hexagonal Ca3BPO3 (#194)
functional: PBEsol
remark: without LO-TO splitting
ω_max(Γ): 1295 1/cm

orthorhombic Y2ScRh3Ni3In3 (#44), (010) plane strained biaxially by -0.5%
functional: PBEsol
remark: without LO-TO splitting
ω_max(Γ): 238 1/cm

In3AlN3P (P3m1)
functional: LDA
remark: without LO-TO splitting
ω_max(Γ): 710 1/cm

tetragonal Li2GaVO4 (#82)
functional: r²SCAN
remark: without LO-TO splitting
ω_max(Γ): 684 1/cm

hcp ruthenium, ε = +3% along [0001], all other strain components zero
functional: N12
remark: without LO-TO splitting
ω_max(Γ): 210 1/cm

monoclinic Mg4Pt3AuGa2 (#5), (001) plane strained biaxially by +1%
functional: r²SCAN
remark: without LO-TO splitting
ω_max(Γ): 283 1/cm

hexagonal RbY2InS4 (#187), (11-20) plane strained biaxially by +2%
functional: r²SCAN
remark: without LO-TO splitting
ω_max(Γ): 307 1/cm

trigonal ordered Mg0.25Zn0.75Se0.5Te0.5 (#156), (0001) biaxial strain, ε_∥ = -3.6%, ε_⊥ = 0
functional: SevenNet-0 (machine-learned potential)
remark: without LO-TO splitting
ω_max(Γ): 307 1/cm

orthorhombic Li3BiTe4 (#65)
functional: PBEsol
remark: without LO-TO splitting
ω_max(Γ): 266 1/cm

Cu2HfP2 (P-3m1), at 8 GPa
functional: r²SCAN
remark: without LO-TO splitting
ω_max(Γ): 387 1/cm

orthorhombic HfTaAl (#46)
functional: PBEsol
remark: without LO-TO splitting
ω_max(Γ): 449 1/cm

Co3Ag2Cu3 (P3m1)
functional: PET-OMat-S (machine-learned potential)
remark: without LO-TO splitting
ω_max(Γ): 289 1/cm

monoclinic ordered Sc0.5In0.25Al0.25N (#8)
functional: PET-OMat-S (machine-learned potential)
remark: without LO-TO splitting
ω_max(Γ): 627 1/cm

cubic HfPdNiAl (#216)
functional: SevenNet-l3i5 (machine-learned potential)
remark: without LO-TO splitting
ω_max(Γ): 243 1/cm

tetragonal GePtO4 (#109)
functional: r²SCAN
remark: without LO-TO splitting
ω_max(Γ): 841 1/cm

Ga2Te3 (I41md), +1.5% biaxial strain in the (001) plane
functional: PBEsol
remark: without LO-TO splitting
ω_max(Γ): 248 1/cm

9R-BaRuO3 (R-3m), +0.8% uniaxial strain along [0001]
functional: r²SCAN
remark: without LO-TO splitting
ω_max(Γ): 646 1/cm
experiment: unstrained BaRuO3 (9-layer polytype, R-3m): highest zone-centre phonon 625 cm⁻¹ (single crystal, 300 K, Raman scattering)

tetragonal SnSe2 (tin diselenide) (#122), -4.5% uniaxial strain parallel to [110]
functional: HSE06
remark: without LO-TO splitting
ω_max(Γ): 247 1/cm

AuGaSe2 (I-42d)
functional: LDA
remark: without LO-TO splitting
ω_max(Γ): 240 1/cm

SbRh3 (Pm-3m), -2.4% biaxial strain in the (001) plane
functional: r²SCAN
remark: without LO-TO splitting
ω_max(Γ): 251 1/cm

cubic FeNi2Ge (#225)
functional: HSE06
remark: without LO-TO splitting
ω_max(Γ): 233 1/cm

tetragonal MgAc2O4 (#139)
functional: r²SCAN
remark: without LO-TO splitting
ω_max(Γ): 656 1/cm

HgCd4SeTe4 (R3m), -0.75% biaxial strain in the (0001) plane
functional: Stillinger-Weber (force field)
remark: without LO-TO splitting
ω_max(Γ): 237 1/cm

orthorhombic AgAsSe (#62)
functional: PBEsol
remark: without LO-TO splitting
ω_max(Γ): 257 1/cm

orthorhombic LaLuAg2Cu2Zn6 (#44), (010) plane strained biaxially by +1.6%
functional: SevenNet-l3i5 (machine-learned potential)
remark: without LO-TO splitting
ω_max(Γ): 225 1/cm

tetragonal Li2O (lithium oxide) (#136), P42/mnm starting geometry
functional: PBEsol
remark: without LO-TO splitting
ω_max(Γ): 702 1/cm
experiment: Li2O (antifluorite, Fm-3m): highest zone-centre phonon 520 cm⁻¹ (powder, Raman spectroscopy)

orthorhombic ordered AgBr0.25Cl0.75 (#38)
functional: PBEsol
remark: without LO-TO splitting
ω_max(Γ): 213 1/cm

monoclinic CdSbO2F (#11), (100) biaxial strain, ε_∥ = +1%, ε_⊥ = 0
functional: r2SCAN+D3(BJ)
remark: without LO-TO splitting
ω_max(Γ): 668 1/cm

SrMgAu5 (I-4m2)
functional: PET-MAD-S 1.6 (machine-learned potential)
remark: without LO-TO splitting
ω_max(Γ): 267 1/cm

tetragonal La2Zn2PSbO2 (#99), +3% uniaxial strain parallel to [100]
functional: PET-OMAD-S (machine-learned potential)
remark: without LO-TO splitting
ω_max(Γ): 365 1/cm

monoclinic Pb2SnI6 (#12)
functional: r2SCAN+rVV10
remark: without LO-TO splitting
ω_max(Γ): 126 1/cm

orthorhombic CsZnI3 (#36)
functional: PBEsol
remark: without LO-TO splitting
ω_max(Γ): 196 1/cm